Simulation summary

r2SCAN+U run on TaV₂O₆ in P4₂/mnm, no. 136 finished: calculated least direct gap = 0.42 eV
HSE06 run on Ga₂TeSe in P6₃mc, no. 186 finished: calculated least direct gap = 1.24 eV, calculated band gap with spin-orbit coupling = 1.15 eV; vs experiment: GaTe0.5Se0.5 (alloy, monoclinic, C2/m): band gap 1.8 eV (nanostructure, photoluminescence)